DFT results

We ran r2SCAN on ZnRhY₂ (101) (P2₁/m) and found that its E_surf is 1.13 J m⁻².
We ran r2SCAN+rVV10 on monoclinic TaLaO₄ (P2₁/c) and found that its magnetization M is 0.00 μB per atom.
When Ga₂Rh₃Mn₄ (010) (P1̄) is calculated with r2SCAN, the work function Φ is 4.58 eV.
When Sc₃Se₂S (Immm) is calculated with r2SCAN, the E_f is -1.91 eV atom⁻¹.
We ran r2SCAN on ordered InTe₀.₅Se₀.₅ (P6̄m2) and found that its E_f is -0.56 eV atom⁻¹.
We ran a hydrogen-like model (on r2SCAN's band mass) on Si on Ga's site in zinc-blende GaAs (F-43m) (remark: a hydrogen-like estimate) and found that its HSE06 donor ionization energy is 0.01 eV and its ionisation energy of the defect's deepest level with respect to the nearer band edge (HSE06) is 0.01 eV.
When orthorhombic MnYO₃ (Pnma) is calculated with r2SCAN+U, the maximum on-site magnetic moment is 3.35 μ_B, the μ_0M is 0.82 T and the ferromagnetic stabilization energy relative to the lowest competing magnetic order is 4 meV per magnetic atom. As measured, it has an ordered moment of 3.89 μB (for Mn, 1.7 K, neutron powder diffraction). As measured, MnYO3 (hexagonal, P63cm) has a saturation moment per atom of 0.04 μB (in a saturating field, average per Mn over oxygen-deficient strained film on Al2O3 with coexisting ferromagnetic and antiferromagnetic regions, SQUID magnetometry).
When a neutral Cu vacancy in Ca3CuAg (Pmc21) (Cu-rich) is calculated with r2SCAN+rVV10, the ΔE_f is 0.29 eV.
We ran r2SCAN+U on Mg4Mn5Te3O18 (P-1) and found that its D_calc is 4.94 g/cc and its energy above the lowest-energy combination of other phases is 14 meV atom⁻¹.
When LaMgGa3 (I-4m2) (no spin) is calculated with r2SCAN+rVV10, the calculated bandgap energy is 0.00 eV.
When AlCaSr₂O₄F (101) (Fmmm) is calculated with r2SCAN, the E_surf is 1.03 J m⁻².
We ran r2SCAN+rVV10 on Zn₂NiB₃C₁₆N₁₆ (P3m1) and found that its compression modulus is 17 GPa.